Computed values

As measured, Na3As (P63/mmc) has a volume of 25.17 Å³/atom (diffraction). PET-OMat-S (machine-learned potential) predicts that hexagonal sodium arsenide in P6₃/mmc, #194 has a volume of 25.5 Å³/atom.

r²SCAN predicts that cubic BaTaO₃ in Pm3̄m, #221 has a volume of 13.7 Å³/atom.

GGA-PBE gives SnSiGe2 in P-4m2 a volume of 25.8 Å³/atom.

Measurements on unstrained Li2SrNb2O7 (I4/mmm) find a volume of 11.76 Å³/atom (diffraction). SevenNet-l3i5 (machine-learned potential) gives Ruddlesden–Popper Li₂SrNb₂O₇ in I4/mmm, #139 (+0.5% uniaxial strain along [001]) a volume of 12.4 Å³/atom.

PET-MAD-S 1.6 (machine-learned potential) predicts that orthorhombic TlInAsBr in Fmmm, #69 (+3% biaxial strain in the (001) plane) has a volume of 30.9 Å³/atom.

SevenNet-l3i5 (machine-learned potential) gives tetragonal Fe₂Pt₃Co₃ in P4mm, #99 a volume of 12.8 Å³/atom.

MACE-MPA-0+D3(BJ) (machine-learned potential) gives trigonal Cd₂ZnSTe₂ in P3m1, #156 a volume of 29.7 Å³/atom.

GGA-PBE gives hexagonal VCu₄In in P6₃mc, #186 a volume of 14.2 Å³/atom.

GGA-PBEsol predicts that tetragonal Zn₂SSe in P4̄m2, #115 (+2% biaxial strain in the (001) plane) has a volume of 21.1 Å³/atom.

PBE+D3(BJ) predicts that TiSn3S3Se5 in P3m1 (+1% biaxial strain in the (0001) plane) has a volume of 23.6 Å³/atom.

SevenNet-l3i5 (machine-learned potential) gives hexagonal HfWN₂ in P6̄m2, #187 a volume of 11.3 Å³/atom.

SevenNet-l3i5 (machine-learned potential) predicts that Hf2ZrNbO8 in P-4m2 has a volume of 11.4 Å³/atom.

SevenNet-l3i5 (machine-learned potential) predicts that trigonal NiCuIn in P3m1, #156 has a volume of 14.7 Å³/atom.

GGA-PBEsol predicts that rhombohedral InCu₃S₃ in R3̄, #148 has a volume of 17.1 Å³/atom.

r²SCAN+rVV10 predicts that Pb2ZrTiO6 in P4mm (+2.4% biaxial strain in the (001) plane) has a volume of 13.7 Å³/atom.

rev-vdW-DF2 predicts that trigonal NbMo₂ReS₈ in P3m1, #156 has a volume of 18.1 Å³/atom.

Measurements on AlN (P63mc) find a volume of 10.43 Å³/atom (diffraction). revPBE+D3(BJ) gives aluminum nitride a volume of 10.3 Å³/atom.

MACE-MPA-0 (machine-learned potential) predicts that orthorhombic GeSi₃O₈ in Pmmm, #47 has a volume of 8.5 Å³/atom.

GGA-PBE gives orthorhombic MgCoO₂ in Ama2, #40 a volume of 12.6 Å³/atom.

GFN1-xTB (tight binding) gives orthorhombic NbMo₂WSe₈ in Pmm2, #25 a volume of 18.9 Å³/atom.

GGA-PBE gives rhombohedral Hf₂Zr₃O₁₀ in R3̄m, #166 (at 6 GPa) a volume of 10.8 Å³/atom.

Measurements on GeBi2Te4 (R-3m) find a volume of 29.61 Å³/atom (diffraction). PET-OMat-S (machine-learned potential) gives tetragonal GeBi₂Te₄ in I4̄m2, #119 a volume of 34.2 Å³/atom.

GGA-PBEsol predicts that cubic manganese diselenide in Pa3̄, #205 (+3% biaxial strain in the (001) plane) (remark: not the ground state) has a volume of 17.0 Å³/atom.

MACE-MPA-0+D3(BJ) (machine-learned potential) predicts that AlBNP in P-6m2 (remark: doubtful: it relaxed to a cell whose proportions differ from the given one's by over 8%) has a volume of 13.7 Å³/atom.